DFT results

NiAl6 (space group R-3, No. 148) was studied in EAM (force field), where its volume equals 14.9 Å³/atom.
Within SOGGA, K2NaBP2 (space group C2/m, No. 12) is found to have a volume of 26.2 Å³/atom. In the lab, K2NaBP2 (C2/m) shows a volume of 27.16 Å³/atom (diffraction).
Within rMS-RPBEl, Sc3Al2As3Se3 (space group Pmm2, No. 25) is found to have a volume of 29.4 Å³/atom.
Within r²SCAN+rVV10, NbRh8 (space group I4/mmm) is found to have a volume of 14.0 Å³/atom.
Ti8Fe3CoIn4 (space group P1) was studied in DFT-r2SCAN, where its volume equals 16.6 Å³/atom.
Within MS-B86bl, CaMg2Ag4 (space group I4/mmm) is found to have a volume of 20.6 Å³/atom.
Within DFT-PBEsol, ZnHf2O5 (space group Cmcm) is found to have a volume of 13.2 Å³/atom.
Within DFT-PBEsol, Hf4Pd2Ag3Au3 (space group I4mm, No. 107) is found to have a volume of 17.5 Å³/atom.
Within rVV10+SOC, LaRuIrAs2 (space group I-4m2, No. 119) is found to have a volume of 20.2 Å³/atom.
Within DFT-HSE06, ScCuAlSn (space group Pmmm, No. 47) is found to have a volume of 18.0 Å³/atom.
Sr2ZnPAs (space group Cmc21, No. 36) was studied in PET-OMAD-S+D3(BJ) (machine-learned potential), where its volume equals 24.3 Å³/atom.
Within DFT-r2SCAN, TiIrGe (space group Pnma, No. 62) is found to have a volume of 15.2 Å³/atom.